Calculated properties

Within PBE, ordered Ga₀.₅Al₀.₅N (space group Pmn2₁) is found to have a G_VRH of 111.8 GPa, an E_VRH of 278.8 GPa, a polycrystalline Poisson's ratio ν (Hill average) of 0.246, an empirically estimated Vickers hardness of 16.88 GPa and an isotropic aggregate VP of 8.477 km/s.
Within SevenNet-0 (machine-learned potential), RuNbO4 (space group Cmmm) is found to have a G_VRH of 59.43 GPa and an E_VRH of 163.5 GPa.
Na₂CuSi₂O₆ (space group P2₁/c) was studied in SevenNet-0 (machine-learned potential), where its G_VRH equals 20.31 GPa, its E_VRH equals 52.04 GPa, its polycrystalline Poisson's ratio ν (Hill average) equals 0.281, its isotropic aggregate VP equals 4.769 km/s, its polycrystalline transverse sound velocity equals 2.631 km/s and its θD from elastic constants equals 366.9 K.
Within PBE, wurtzite InP is found to have a G_VRH of 31.33 GPa, an E_VRH of 80.19 GPa, an elastic stiffness coefficient c11 of 106.0 GPa, an elastic stiffness coefficient c12 of 43.19 GPa and an elastic stiffness coefficient c13 of 31.43 GPa. Experimentally, InP (F-43m) has a Young's modulus of 89 GPa. Experimentally, InP (zincblende, F-43m) has a shear modulus of 36.5 GPa (isotropic polycrystal average).
Within LDA, ordered Ge₀.₂₅Si₀.₇₅ (space group R3̄m) is found to have a G_VRH of 60.28 GPa, an E_VRH of 148.2 GPa, an elastic stiffness coefficient c11 of 179.4 GPa, an elastic stiffness coefficient c12 of 52.10 GPa and an elastic stiffness coefficient c13 of 42.88 GPa.
A-type Sc₂O₃ was studied in PBEsol, where its G_VRH equals 39.88 GPa, its E_VRH equals 111.5 GPa, its elastic stiffness coefficient c11 equals 298.6 GPa, its elastic stiffness coefficient c12 equals 172.9 GPa and its elastic stiffness coefficient c13 equals 129.4 GPa. In experiments on Sc2O3 (Ia-3), the shear modulus is 90.5 GPa (on a polycrystal). In experiments on Sc2O3 (cubic, Ia-3), the Young's modulus is 200 GPa.
HfAlC₂ (space group P4/mmm) was studied in PET-OMat-S (machine-learned potential), where its G_VRH equals 120.8 GPa, its E_VRH equals 301.4 GPa, its elastic stiffness coefficient c11 equals 398.7 GPa, its elastic stiffness coefficient c12 equals 96.53 GPa, its elastic stiffness coefficient c13 equals 113.5 GPa and its elastic stiffness coefficient c33 equals 350.7 GPa.
NbSF₂ (space group P4/mmm) was studied in SevenNet-l3i5 (machine-learned potential), where its G_VRH equals 39.01 GPa, its E_VRH equals 103.1 GPa, its elastic stiffness coefficient c11 equals 244.0 GPa, its elastic stiffness coefficient c12 equals 2.28 GPa, its elastic stiffness coefficient c13 equals 16.63 GPa and its elastic stiffness coefficient c33 equals 319.1 GPa.
ordered Al₀.₅Ga₀.₅P (space group R3m) was studied in PET-OMat-S (machine-learned potential), where its G_VRH equals 48.74 GPa, its E_VRH equals 121.1 GPa, its elastic stiffness coefficient c11 equals 151.7 GPa, its elastic stiffness coefficient c12 equals 46.55 GPa, its elastic stiffness coefficient c13 equals 36.87 GPa and its elastic stiffness coefficient c33 equals 161.5 GPa.
Within PET-OMAD-S (machine-learned potential), NbAs (space group I4₁md) (constrained to the NbP lattice) is found to have a G_VRH of 91.19 GPa, an E_VRH of 244.1 GPa, an elastic stiffness coefficient c11 of 365.7 GPa, an elastic stiffness coefficient c12 of 253.2 GPa, an elastic stiffness coefficient c13 of 199.6 GPa and an elastic stiffness coefficient c33 of 278.6 GPa.
Within MACE-MPA-0 (machine-learned potential), TiSiO₄ (space group C2) is found to have a G_VRH of 20.28 GPa, an E_VRH of 47.90 GPa, a polycrystalline Poisson's ratio ν (Hill average) of 0.181, an isotropic aggregate VP of 4.977 km/s, a polycrystalline transverse sound velocity of 3.106 km/s and a θD from elastic constants of 385.7 K.
Within PET-OMat-S (machine-learned potential), BaHfPCl (space group R3m) is found to have a G_VRH of 19.36 GPa, an E_VRH of 50.15 GPa, an elastic stiffness coefficient c11 of 69.44 GPa, an elastic stiffness coefficient c12 of 28.17 GPa, an elastic stiffness coefficient c13 of 28.12 GPa and an elastic stiffness coefficient c33 of 60.69 GPa.
Within LDA, alpha-MgCl₂ (space group R3̄m) is found to have a G_VRH of 15.45 GPa, an E_VRH of 39.37 GPa, an elastic stiffness coefficient c11 of 75.80 GPa, an elastic stiffness coefficient c12 of 20.59 GPa and an elastic stiffness coefficient c13 of 13.85 GPa.
CdSnSb₂ (space group I4̄2d) was studied in PBEsol, where its G_VRH equals 18.23 GPa, its E_VRH equals 47.92 GPa, its elastic stiffness coefficient c11 equals 59.11 GPa, its elastic stiffness coefficient c12 equals 35.08 GPa, its elastic stiffness coefficient c13 equals 34.98 GPa and its elastic stiffness coefficient c33 equals 58.80 GPa.
CoIrNi₂Si₄ (space group Pm) was studied in GFN1-xTB (tight binding) (remark: doubtful: it relaxed to a cell whose proportions differ from the given one's by over 8%), where its G_VRH equals 51.43 GPa, its E_VRH equals 135.6 GPa, its polycrystalline Poisson's ratio ν (Hill average) equals 0.318, its isotropic aggregate VP equals 5.159 km/s, its polycrystalline transverse sound velocity equals 2.663 km/s and its θD from elastic constants equals 370.4 K.
Within MACE-MPA-0 (machine-learned potential), Fe₂MnPtB₄ (space group Pm) is found to have a G_VRH of 83.14 GPa and an E_VRH of 224.7 GPa.
Ba₃CdF₈ (space group Pm3̄m) was studied in PBE, where its G_VRH equals 12.09 GPa, its E_VRH equals 34.04 GPa, its elastic stiffness coefficient c11 equals 101.2 GPa, its elastic stiffness coefficient c12 equals 42.07 GPa and its elastic stiffness coefficient c44 equals 5.97 GPa.
Within LDA, Ga₂AlP₂Sb (space group P3m1) (constrained to the Ga₂AlAs₂Sb lattice) is found to have a G_VRH of 39.21 GPa, an E_VRH of 94.12 GPa, an elastic stiffness coefficient c11 of 107.9 GPa, an elastic stiffness coefficient c12 of 29.43 GPa, an elastic stiffness coefficient c13 of 18.62 GPa and an elastic stiffness coefficient c33 of 121.7 GPa.
Within PET-OMat-S (machine-learned potential), SnC (space group P6₃mc) is found to have a G_VRH of 89.21 GPa, an E_VRH of 214.3 GPa, an elastic stiffness coefficient c11 of 245.3 GPa, an elastic stiffness coefficient c12 of 67.72 GPa, an elastic stiffness coefficient c13 of 44.27 GPa and an elastic stiffness coefficient c33 of 272.9 GPa.
InGa₂As₃ (space group P6₃mc) (constrained to the InGa₂Sb₃ lattice) was studied in PET-OMat-S+D3(BJ) (machine-learned potential), where its G_VRH equals 25.29 GPa, its E_VRH equals 51.47 GPa, its elastic stiffness coefficient c11 equals 52.89 GPa, its elastic stiffness coefficient c12 equals 3.90 GPa, its elastic stiffness coefficient c13 equals -4.18 GPa and its elastic stiffness coefficient c33 equals 63.17 GPa.
ordered Hf₀.₅Zr₀.₅GeO₄ (space group C222) was studied in SevenNet-l3i5 (machine-learned potential), where its G_VRH equals 52.68 GPa, its E_VRH equals 142.8 GPa, its polycrystalline Poisson's ratio ν (Hill average) equals 0.355, its isotropic aggregate VP equals 6.327 km/s, its polycrystalline transverse sound velocity equals 2.998 km/s and its θD from elastic constants equals 429.1 K.
Within LDA, ordered PbSe₀.₅Te₀.₅ (space group R3̄m) is found to have a G_VRH of 30.26 GPa, an E_VRH of 76.41 GPa, an elastic stiffness coefficient c11 of 92.75 GPa, an elastic stiffness coefficient c12 of 26.41 GPa and an elastic stiffness coefficient c13 of 42.31 GPa.
Zr₅C₂O₃ (space group R3̄m) was studied in MACE-MPA-0 (machine-learned potential), where its G_VRH equals 85.57 GPa, its E_VRH equals 227.7 GPa, its elastic stiffness coefficient c11 equals 369.2 GPa, its elastic stiffness coefficient c12 equals 179.3 GPa, its elastic stiffness coefficient c13 equals 160.4 GPa and its elastic stiffness coefficient c33 equals 295.1 GPa.
ordered PbS₀.₂Te₀.₈ (space group I4/mmm) was studied in PET-OMat-S (machine-learned potential), where its G_VRH equals 19.48 GPa, its E_VRH equals 50.16 GPa, its elastic stiffness coefficient c11 equals 64.14 GPa, its elastic stiffness coefficient c12 equals 41.43 GPa, its elastic stiffness coefficient c13 equals 11.97 GPa and its elastic stiffness coefficient c33 equals 94.95 GPa.